r2SCANh predicts that rhombohedral silver tantalate (space group R3c, no. 161) has a lattice parameter a of 5.516 Å and a unit-cell parameter c of 13.727 Å. In the lab, AgTaO3 (R3c) shows a = 5.528, c = 13.716 Å (diffraction).